formula	symmetry	experiment	theory	remark	formation energy per atom [eV/atom]
Cu2ZnSnS4	Aem2	Cu2ZnSnS4 (I-4): formation enthalpy = -467.6 kJ/mol, or -0.6058 eV/atom	DFT-PBEsol	-	-0.41
Ti$_{3}$WAl$_{2}$	P4/mmm, No. 123	-	revTPSS	-	-0.30
Sc$_{2}$Hf$_{2}$Pd$_{9}$Pt$_{3}$	I4/mmm, No. 139	-	DFT-PBEsol	-	-0.97
MgBe2Zn3Te6	P3m1	-	DFT-HSE06	-	-0.59
Rb2NiPbO4	P2/m	-	DFT-PBEsol	-	-1.03
Ni$_{3}$Ag$_{6}$Sn$_{2}$Bi	P3m1, No. 156	-	SevenNet-l3i5 (machine-learned potential)	-	0.06
B2 ZnO	-	ZnO (zincite, P63mc): formation enthalpy = -348.3 kJ/mol (298 K)	DFT-r2SCAN	-	-0.89
YRhH$_{6}$	R$\bar{3}$m, No. 166	-	TPSS	-	-0.36
TiTa$_{2}$Mo	Pm$\bar{3}$m, No. 221	-	DFT-PBEsol	-	-0.05
D022 NbAl$_{3}$	I4/mmm, No. 139	-	WC	-	-0.43
Mn2Au3	I4/mmm	-	rSCAN	-	-0.30
Pd2CuIn	P4/mmm	-	MACE-MPA-0 (machine-learned potential)	-	-0.40
VTi$_{2}$Si$_{2}$C$_{5}$	P3m1, No. 156	-	MACE-MPA-0 (machine-learned potential)	-	-0.09
Y3Sc3Al2N8	R3m	-	SCAN+rVV10	doubtful: it includes the strain energy of another functional's geometry	-1.87
TaSbO5	Pmc21	-	DFT-r2SCAN	-	-2.26
SnZnSe2	I-42d	-	WC	-	-0.37
KCd$_{2}$Ge$_{2}$As$_{3}$	R$\bar{3}$m, No. 166	-	r2SCAN-L	doubtful: it includes the strain energy of another functional's geometry	-0.04
In5As2Sb3	Imm2	-	PET-OMAD-S (machine-learned potential)	-	-0.11
Mn$_{2}$Ni$_{4}$SiGe	P4/mmm, No. 123	-	DFT-PBEsol	-	-0.31
MnBeZn$_{2}$S$_{4}$	I$\bar{4}$2m, No. 121	-	optB86b-vdW	doubtful: it includes the strain energy of another functional's geometry	-0.89
Li₃LuAs₂	P3̄m1	-	DFT-HSE06	-	-1.11
Rb$_{5}$RhTeO$_{2}$	P4/mmm, No. 123	-	SevenNet-l3i5+D3(BJ) (machine-learned potential)	-	-0.97
C$_{2}$H$_{12}$Ga$_{2}$N$_{2}$	P2$_{1}$/c, No. 14	-	rVV10	-	-0.10
BeHg$_{4}$Se$_{3}$Te$_{2}$	Imm2, No. 44	-	DFT-r2SCAN	-	-0.26
ZnMoN$_{2}$	P3m1, No. 156	-	DFT-PBEsol	-	0.02
Mn$_{6}$Al$_{2}$BC	R$\bar{3}$m, No. 166	-	DFT-r2SCAN	-	-0.20
Cs3AlF6	I4/mmm	-	vdW-DF-cx	doubtful: it includes the strain energy of another functional's geometry	-3.42
PtNi$_{3}$S$_{6}$	R32, No. 155	-	DFT-r2SCAN	-	-0.38
NbRu2Al	Fm-3m	-	DFT-HSE06	doubtful: it includes the strain energy of another functional's geometry	-0.95
VFe2	I4/mmm	-	RPA@PBEsol	doubtful: it includes the strain energy of another functional's geometry	-0.14
RbRhS$_{2}$	R$\bar{3}$m, No. 166	-	DFT-PBEsol	-	-0.80
CoRh3Sb4P4	P1	-	AM05	doubtful: it includes the strain energy of another functional's geometry	-0.52